DFT results

Task: estimate the DFT-LDA result for a sheet of GeSnSe<sub>4</sub> (remark: without LO-TO splitting).
Answer: top optical phonon 287 cm⁻¹

Q: What does PET-OMAD-S (machine-learned potential) give for Pb<sub>2</sub>SSe (R-3m, rhombohedral) ((11-20) biaxial strain, ε = +3%) (remark: without LO-TO splitting)?
A: The top optical phonon is 177 cm⁻¹.

As measured, InAs (P63mc) has a highest zone-centre phonon of 217.2 cm⁻¹ (nanostructure, 78 K, Raman scattering).
Task: estimate the GFN1-xTB (tight binding) result for wurtzite indium arsenide (remark: without LO-TO splitting).
Answer: top optical phonon 232 cm⁻¹

Task: estimate the r2SCAN meta-GGA result for Ga<sub>4</sub>P<sub>3</sub>As (Amm2, orthorhombic) (under 1.5 GPa) (remark: without LO-TO splitting).
Answer: top optical phonon 371 cm⁻¹

Q: What does AM05 give for ThNi<sub>2</sub> (Fd-3m, cubic) (remark: without LO-TO splitting)?
A: The top optical phonon is 252 cm⁻¹.

Task: estimate the r²SCAN+rVV10 result for half-Heusler TaFeSb (remark: without LO-TO splitting).
Answer: top optical phonon 278 cm⁻¹

Q: What does GGA-PBEsol give for a sheet of antimony triiodide (isotropic in-plane strain of -0.8%) (remark: without LO-TO splitting)?
A: The top optical phonon is 183 cm⁻¹.

Q: What does MACE-MPA-0 (machine-learned potential) give for SnZnSSe (R3m, rhombohedral) (remark: without LO-TO splitting)?
A: The top optical phonon is 271 cm⁻¹.